DFT results

Na4BaCS (space group P-6m2) was studied in optB88-vdW (remark: doubtful: it includes the strain energy of another functional's geometry), where its E_form equals 0.01 eV per atom.
LaGaIn₂O₆ (space group R3, rhombohedral) was studied in r2SCAN+rVV10, where its volume equals 12.5 A^3/atom.
Within r²SCAN, a 2D sheet of Ga₂Ge₂S₅ (on the lattice of Sc2Ge2S5) is found to have an E_vac − E_CBM of 5.52 eV.
Within HSE06, In₂GaAlAs₄ (space group Pmm2, orthorhombic) is found to have a calculated VBM–CBM gap of 0.84 eV.
Within HSE06@PBE, a 2D sheet of Ga₆Se₅S is found to have a calculated E_g^dir of 2.949 eV.
Within r²SCAN, κ-alumina (+2.4% biaxial strain in the (010) plane, other dimensions held) is found to have a mean nearest-neighbor separation of 1.818 Å, a shortest Al–neighbor distance in the first coordination shell of 1.764 Å and a d_max from Al to its first coordination shell of 2.304 Å.
In₂GaAlS₆ (space group R3, rhombohedral) was studied in PBE+D2, where its directionally averaged hole effective mass (harmonic mean) equals 0.694 m_e.
Within SevenNet-0 (machine-learned potential), InAlN2 (space group P3m1) is found to have an E_form of -0.58 eV per atom.
Within HSE06, wurtzite magnesium selenide is found to have a calculated VBM–CBM gap of 3.65 eV. Measurements on MgSe (zincblende, F-43m) find a band gap of 4.0 eV.
Within MACE-MPA-0 (machine-learned potential), LiNaO₂ (space group P4/mmm, tetragonal) (remark: doubtful: the cell is unstable against strain in DFT) is found to have a single-crystal elastic constant C11 of 59.75 GPa, a single-crystal elastic constant C12 of 69.22 GPa, a single-crystal elastic constant C13 of 14.79 GPa, a single-crystal elastic constant C33 of 113.6 GPa and a single-crystal elastic constant C44 of -7.59 GPa.
Within GFN1-xTB (tight binding), Ge₃Si (space group P-6m2, hexagonal) (-2% uniaxial strain along [0001]) is found to have a strain-induced change in total energy of 3.566 meV atom⁻¹ and a uniaxial normal stress (compression negative) of -2.422 GPa.
A 2D sheet of HfSnS₂Se₂ (-1% uniaxial strain in its plane, at right angles to a shortest lattice vector) was studied in r²SCAN, where its in-plane lateral strain equals 0.226 %.
Within r²SCAN, HfZrTiSiO₈ (space group P2, monoclinic) (-1% biaxial strain in the (100) plane) is found to have a calculated VBM–CBM gap of 3.10 eV.
Within GGA-PBE, hexagonal lanthanum oxysulfide (space group P-3m1, trigonal) (+2.25% shear strain between [11-20] and [1-100]) is found to have a lowest q = 0 optical phonon frequency ν_opt (minus sign if imaginary) of 98.90 cm^-1, an ε_∞ (isotropic average) of 5.236 and a mean long-wavelength refractive index of 2.288. Measurements on unstrained La2O2S (P-3m1) find an electronic permittivity of 4.67. Measurements on unstrained La2O2S (hexagonal, P-3m1) find a refractive index of 2.2 (single crystal).
Within LAK, Sn₂GeSi (space group P-4m2, tetragonal) (+0.5% uniaxial strain along [110]) is found to have a calculated E_g^dir of 0.235 eV.
Fe₂CoNi₃B₆ (space group Amm2, orthorhombic) (-2.25% biaxial strain in the (010) plane) was studied in GGA-PBEsol, where its d_max from Co to its first coordination shell equals 2.132 Å and its perpendicular strain ε_⊥ along the (010) normal equals 2.888 %.
vacancy-ordered double perovskite cesium hexachlorotitanate was studied in PET-MAD-S 1.6 (machine-learned potential), where its volume equals 30.4 A^3/atom. Experiment gives Cs2TiCl6 (Fm-3m) a volume of 29.64 Å³/atom (diffraction).
Within HSE06@PBE, Cs₃Cl₂I (space group P-6m2, hexagonal) is found to have a calculated E_g^dir of 4.607 eV.
Within GGA-PBE, MoCu₂Al (space group P4/mmm, tetragonal) is found to have a volume of 13.4 A^3/atom.
WSi₂ (tungsten disilicide) (space group Fm-3m, cubic) was studied in GGA-PBEsol, where its volume equals 16.6 A^3/atom. As measured, WSi2 (I4/mmm) has a volume of 13.48 Å³/atom (diffraction).
Within revPBE+SOC, NbWSi (space group P-62m, hexagonal) is found to have a DOS within ~0.2 eV of E_F of 0.378 states/eV per atom.
Within vdW-DF-cx, Cd₂TeSe (space group Cm, monoclinic) is found to have a calculated E_g^dir of 0.576 eV.
A 2D sheet of HfSTe (on the lattice of MoSTe) was studied in GGA-PBEsol, where its mean nearest-neighbor separation equals 2.609 Å, its vertical distance between the top and bottom atoms equals 3.740 Å and its mean distance d_avg of the 6 nearest atoms from the Hf site equals 2.686 Å.
Within GFN1-xTB (tight binding), CoNiSi₄ (space group P4/mmm, tetragonal) (+2% biaxial strain in the (001) plane, other dimensions held) (remark: without LO-TO splitting) is found to have an ω_max(Γ) of 321 cm^-1.